At the MACE-MPA-0 (machine-learned potential) level, Na₂ZrSeO₆ (R3̄) shows a bulk modulus of 135 GPa.

At the PBEsol level, SiSn (P6₃mc) shows a bulk modulus of 62 GPa.

According to PET-OMat-S (machine-learned potential), CaZnBiSb (I4/mmm) (on the lattice of SrZnBiSb) has a bulk modulus of 18 GPa.

At the PET-OMat-S (machine-learned potential) level, MgBePb₂P₄ (I4̄) shows a bulk modulus of 56 GPa.

According to PBEsol, Ba₃ZnAlSn₂ (Imm2) has a bulk modulus of 32 GPa.

At the PBEsol level, ZnInPTe (R3m) (using the ZnInPSe cell parameters) shows a bulk modulus of 90 GPa.

At the SevenNet-l3i5 (machine-learned potential) level, Rb₃ClBr₂ (P3̄m1) shows a bulk modulus of 10 GPa.

According to PET-OMat-S (machine-learned potential), CaPt₃B (P4mm) has a bulk modulus of 155 GPa.

At the MACE-MPA-0 (machine-learned potential) level, Mg₃Hg₃S₄Te₂ (P3m1) shows a bulk modulus of 43 GPa.

According to r²SCAN, Hf₂InTe₄ (P2/m) has a bulk modulus of 26 GPa.

According to PET-OMat-S (machine-learned potential), Ca₂CuFeO₃Se (P4/nmm) has a bulk modulus of 90 GPa.

At the PET-OMat-S (machine-learned potential) level, LiLuS₂ (R3̄m) shows a bulk modulus of 51 GPa.

At the HSE06 level, WIrCu4 (F-43m) shows a bulk modulus of 236 GPa.

According to MACE-MPA-0 (machine-learned potential), Ti₂TaAlIr₄Pt₈ (Fmm2) has a bulk modulus of 289 GPa.

At the PBEsol level, YSc₂SnC (P4/mmm) shows a bulk modulus of 101 GPa.

At the rVV10 level, C6H8Br4Hg2N2 (P-1) (on the lattice of C6H8Cl4Hg2N2) shows a bulk modulus of 25 GPa.

At the SevenNet-0 (machine-learned potential) level, Sr2FePtO6 (R-3) shows a bulk modulus of 148 GPa.

At the PBEsol level, UAsS (P4/nmm) shows a bulk modulus of 111 GPa. When it is measured, the bulk modulus is 105 GPa (high-pressure energy-dispersive X-ray diffraction).

At the EAM (force field) level, Ta7Fe (Im-3m) shows a bulk modulus of 182 GPa.

At the LDA level, Heusler Co₂FeSi shows a bulk modulus of 255 GPa.

At the HSE06 level, Mg₄RuCu₃ (P4/mmm) shows a bulk modulus of 81 GPa.

According to MACE-MPA-0 (machine-learned potential), Ta5Mo2 (C2/m) has a bulk modulus of 242 GPa.

According to r²SCAN, SnGe₅N₈ (F4̄3m) has a bulk modulus of 232 GPa.

At the r²SCAN level, Nb3CAs (Cmcm) (on the lattice of V3CAs) shows a bulk modulus of 491 GPa.

According to PBEsol, Ta₃CoAu₂Zn₆ (Cmmm) (remark: not the ground state) has a bulk modulus of 159 GPa.

According to PBEsol, LaCoAl6 (P4/mmm) has a bulk modulus of 91 GPa.

At the SevenNet-l3i5 (machine-learned potential) level, Ti2FePt (P4/mmm) (remark: doubtful: it relaxed to a cell whose proportions differ from the given one's by over 8%) shows a bulk modulus of 162 GPa.

According to HSE06, Ru₃Ga₂B₂ (Cmmm) has a bulk modulus of 256 GPa.

At the SevenNet-0 (machine-learned potential) level, LaDyCu₂Si₂ (P3̄m1) shows a bulk modulus of 87 GPa.

According to r²SCAN, Nb3W (Immm) has a bulk modulus of 203 GPa.

According to PET-OMat-S (machine-learned potential), ZnSnHg₄S₂Se₄ (Cm) has a bulk modulus of 37 GPa.

According to MACE-MPA-0 (machine-learned potential), CuCo3 (P-6m2) has a bulk modulus of 175 GPa.